Crystal	Symmetry	Case	Method	Remark	Result	lab value
TiCoRuGe	F-43m, No. 216	-	r2SCAN	-	compression modulus 214 GPa	-
SeS2	C2, No. 5	no spin	PBE	-	formation energy 0.05 eV atom⁻¹	-
epsilon1-Cu3Ge	-	-	r2SCAN	-	magnetization M 0.00 μB per atom	-
ZrMnSb	F-43m, No. 216	-	r2SCAN	-	magnetization M 0.66 μB per atom	-
BaCaMgTe3	Cmcm, No. 63	-	r2SCAN	-	volume per atom 35.0 A^3/atom	-
LiRu2Si	Fm-3m, No. 225	-	PBEsol with the coupling to phonons	-	γ 14.35 mJ/(mol K²)	-
PdSb2F12	R-3	-	r2SCAN+rVV10	-	calculated smallest direct gap 2.56 eV	-
B2SeS	R3m	-	r2SCAN+rVV10	-	volume per atom 15.0 A^3/atom	-
Zr2I3Br	Cm, No. 8	-	r2SCANh	-	volume per atom 32.5 A^3/atom	-
KNa2GdBr6	P21, No. 4	-	r2SCAN+rVV10	the magnetic order is undecided	largest atomic magnetic moment 6.97 Bohr magnetons; μ0M 0.27 T; E(lowest non-FM order) − E(FM) 0.0 meV per magnetic atom	-
AuInTe2	I-42m, No. 121	-	HSE06	-	calculated E_gap 1.82 eV	-
γ-AlO(OH)	Cmc21, No. 36	-	PBE0	-	calculated E_gap 7.98 eV	-
Tl2HgBr4	Fd-3m, No. 227	-	r2SCAN+rVV10	-	ρ 5.91 g/cm³; ΔE vs. competing phases 89 meV atom⁻¹; E_coh 2.33 eV atom⁻¹	-
BaNi2TeO6	P-31m	-	r2SCAN+U	-	volume per atom 15.5 A^3/atom	-
Sr2MnNbO6	I4/m, No. 87	-	r2SCAN+U	-	magnetization M 0.00 μB per atom	-
thenardite-type Ag2SO4	-	-	r2SCAN	-	formation energy -0.99 eV atom⁻¹	formation enthalpy = -170.8 kcal/mol (298 K)
TlAs	P21/c, No. 14	-	r2SCAN+rVV10	-	formation energy 0.00 eV atom⁻¹	-
Gd3YSbAs3	Pm-3m, No. 221	-	r2SCAN	-	ρ 7.06 g/cm³; ΔE vs. competing phases 52 meV atom⁻¹; E_coh 5.03 eV atom⁻¹; total DOS at the Fermi energy 0.07 per eV per atom	-
K2CaCoF6	P4/mmm, No. 123	-	r2SCAN+U	-	volume per atom 15.2 A^3/atom	-
Rb3AgTe2	R-3c, No. 167	-	r2SCAN	-	ρ 3.63 g/cm³; ΔE vs. competing phases -9 meV atom⁻¹; E_coh 2.58 eV atom⁻¹	-
LiAgTe	F-43m	-	r2SCAN+rVV10	-	formation energy -0.60 eV atom⁻¹	-
Pb3Tc4O12	P4/mmm, No. 123	-	PBEsol	-	ρ 8.44 g/cm³; total DOS at the Fermi energy 0.24 per eV per atom	-
KSb	P21/c, No. 14	-	r2SCAN+rVV10	-	formation energy -0.57 eV atom⁻¹	formation enthalpy = -82.42 kJ/mol (298.15 K, National Bureau of Standards selected value)
Na3AlAs2	Ibam	-	PBE	-	magnetization M 0.00 μB per atom	-